DFT results

According to mBEEF, AlPSZn in R3m, no. 160 has a computed band gap of 2.87 eV. At the LDA (VWN) level, CuTi₃ in P4/mmm, no. 123 shows a computed band gap of 0.00 eV. At the hybrid DFT (HSE06) level, BrISn in C2/m, no. 12 (on the lattice of PbBrI) shows a computed band gap of 2.48 eV. Experimentally, SnSe2 (phase not stated) has a band gap of 1.0 eV (single crystal, indirect, forbidden transitions, optical absorption). According to HISS, SnSe₂ (tin diselenide) in R3̄m, no. 166 has a computed band gap of 1.16 eV. According to evGW0@r2SCAN, InAl2AsSb2 in P3m1 has a computed band gap of 0.65 eV. According to hybrid DFT (HSE06), RbHgScF6 in P312 (+2.4% uniaxial strain along [11-20], other dimensions held) has a computed band gap of 5.36 eV. At the HSE12s+SOC level, Au₂BaInZn in I4̄m2, no. 119 shows a computed band gap of 0.00 eV. As measured, CaTiO3 (Pnma) has a band gap of 3.4 eV (ceramic, approximate). At the hybrid DFT (HSE06) level, CaTiO3 in R-3 shows a computed band gap of 5.42 eV. According to DFT (PBEsol), SrZnSi2N4 in I-4 (on the lattice of CaZnSi2N4) has a computed band gap of 2.26 eV. At the GAM level, BHgMg₂N₃ in P6₃/mmc, no. 194 shows a computed band gap of 0.00 eV. In the lab, unstrained MnAlGe (P4/nmm) shows a band gap of 0 eV (metallic, no gap). According to DFT (PBEsol), C38-type manganese aluminum germanide (+1% uniaxial strain along [001]) has a computed band gap of 0.00 eV. According to DFT-LDA, L12 TiIr3 in Pm-3m has a computed band gap of 0.00 eV.